- MgGa (Cmmm): DFT-r2SCAN density of states within about 0.4 eV of the Fermi level 0.306 states/eV per atom
- Ir4RhAl5 (P4/m): SG4 volume 13.3 Å³ per atom
- triclinic GaKS3SeSn (P1), with the lattice vectors of KGaGeSeS3: SevenNet-l3i5 (machine-learned potential) (remark: without LO-TO splitting) highest zone-center phonon frequency 343 cm⁻¹
- trigonal B2GaN2P (P3m1), with the lattice vectors of AlB2N2P: HSE06+D3(BJ) (remark: doubtful) density of states within about 0.4 eV of the Fermi level 0.080 states/eV per atom
- rhombohedral sodium rhodium sulfide NaRhS2 (R-3m): PET-MAD-S 1.6 (machine-learned potential) (remark: without LO-TO splitting) highest zone-center phonon frequency 352 cm⁻¹
- HgHfF6 (Fm-3m): DFT-HSE06 formation energy -3.08 eV per atom
- KTlGeCl6 (F-43m): LDA+SOC mean electron effective mass 0.35 electron masses
- Ag2Al (Cm): DFT-HSE06 density of states within about 0.2 eV of the Fermi level 0.223 states/eV per atom
- Sn5SiGe2 (Cm): PET-MAD-S 1.6 (machine-learned potential) energy of mixing from Si3Ge and Sn3Ge in the C2/m structure 31.09 meV/atom
- cubic intermetallic Mo3Pb (Pm-3n): DFT-HSE06 bulk modulus 231 GPa
- monoclinic intermetallic Sc4Zr3TiIn4 (C2/m): DFT-r2SCAN (remark: doubtful: the reference from which the result counts may be unsound) energy of mixing from ScZrIn and ScTiIn in the P63/mmc structure -13.72 meV/atom
- orthorhombic intermetallic MnPd2 (Immm): DFT-HSE06 (remark: not the ground state) volume 15.4 Å³ per atom
- LiYPtSn (F-43m): DFT-PBEsol static dielectric constant 25.2
- rhombohedral BaO3Ti, uniaxial strain ε = -2.4% along [1-100]: DFT-PBEsol volume 12.6 Å³ per atom [expt.: unstrained BaO3Ti (R3m): volume = 12.84 Å³/atom (diffraction)]
- CdPbBi2 (I-42d): OFR2 density of states within about 0.2 eV of the Fermi level 0.186 states/eV per atom
- YMnIr2Al (I-4m2): BEEF-vdW (remark: not the ground state) formation energy -0.63 eV per atom
- hexagonal intermetallic Sr2Zn3Al (P-6m2): HISS density of states within about 0.2 eV of the Fermi level 0.499 states/eV per atom
- orthorhombic CLiN (Pnma): DFT-r2SCAN calculated smallest direct gap 6.132 eV
- rhombohedral magnesium cadmium zinc sulfide MgCdZn3S5 (R3m): DFT-PBEsol volume 20.9 Å³ per atom
- monoclinic lutetium selenide Lu2Se3 (C2/c): DFT-r2SCAN energy relative to the R-3c structure -4.31 meV/atom
- BaRu2Sn (R-3m): SCAN+rVV10 volume 26.2 Å³ per atom
- HfW2MoSi4 (Pm): DFT-PBEsol (remark: without LO-TO splitting) highest zone-center phonon frequency 464 cm⁻¹
- monoclinic Cl2Se2Th (C2/m): r2SCAN+D3(BJ) lowest optical phonon at the zone centre (negative if imaginary) 32.17 cm⁻¹
- tetragonal intermetallic CaTiNbIr2 (I-4m2): PET-OMat-S (machine-learned potential) (remark: without LO-TO splitting) highest zone-center phonon frequency 263 cm⁻¹
- Pd5SiP (P4/mmm): DFT (LDA) formation energy -0.53 eV per atom
- monoclinic intermetallic TiNb3Al4 (Pm): r2SCAN-L volume 16.5 Å³ per atom
- monoclinic intermetallic Pd4InGaAl4 (C2/m), at 9 GPa: HISS calculated band gap 0.00 eV
- LaCu2Ga3 (P6/mmm): optB86b-vdW volume 17.3 Å³ per atom
- rhombohedral Br2ILi (R-3m): DFT (LDA) lowest optical phonon at the zone centre (negative if imaginary) 54.62 cm⁻¹
- orthorhombic sodium beryllium nitride NaBeN (Cmce): DFT-PBEsol (remark: doubtful) mean electronic relative permittivity 4.516, mean lattice thermal conductivity at 300 K 7.389 W/(m K), mean lattice thermal conductivity at 300 K with a single isotope of each element 7.397 W/(m K), long-wavelength refractive index (mean over directions) 2.125
- cubic yttrium scandium oxide Y3ScO (Pm-3m): DFT-PBEsol lowest optical phonon at the zone centre (negative if imaginary) 142.1 cm⁻¹, electron-phonon coupling constant λ 0.775, electrons' mean free path at 300 K 2.504 nm
- Zn5Tl2S8 (I-4m2), on the lattice of Zn5In2S8: LMBJ calculated smallest direct gap 1.648 eV